First-principles data

Co₃Ni₂ (P4/mmm, no. 123) | EAM (force field) | atomic volume: 11.1 Å³/atom
C₈H₁₀Sb₂ (P2₁/c, no. 14) | CHGNet 0.3.0+D3(BJ) (machine-learned potential) (remark: doubtful: it relaxed to a cell whose proportions differ from the given one's by over 8%) | atomic volume: 9.5 Å³/atom
Au₆Ga (R-3, no. 148) | PET-MAD-S 1.6 (machine-learned potential) | atomic volume: 17.6 Å³/atom
AuIn2AsS2 (I-4m2) | MS2 | atomic volume: 25.6 Å³/atom
Hf3ZrO8 (I-42m), -2% biaxial strain in the (001) plane | PET-OMAD-S (machine-learned potential) | atomic volume: 10.6 Å³/atom
Al₈N₂P₄SbAs (Amm2, no. 38), -1.5% strain applied along the [001] axis | DFT (r2SCAN) | atomic volume: 18.4 Å³/atom
NbMoIr6 (P-6m2) | DFT-PBEsol | atomic volume: 14.4 Å³/atom
HfFe₄Pd (F-43m, no. 216) | DFT (LDA) | atomic volume: 12.3 Å³/atom
N (Immm, no. 71), at a pressure of 3 GPa | rev-vdW-DF2 | atomic volume: 15.1 Å³/atom
C₁₀Br₈ (P2₁/c, no. 14) | PBEsol+D3(BJ) | atomic volume: 19.0 Å³/atom [observed: C10Br8 (Pbcn): volume 20.44 Å³/atom (100 K, diffraction)]
CrSn₂ (P6₂22, no. 180), biaxial ε_∥ = -1.5%, (0001) plane | DFT (r2SCAN) (remark: doubtful) | atomic volume: 22.1 Å³/atom [observed: unstrained CrSn2 (Fddd): volume 19.68 Å³/atom (diffraction)]
Sr₂Pd₄As₃ (I-4m2, no. 119) | mBEEF | atomic volume: 20.6 Å³/atom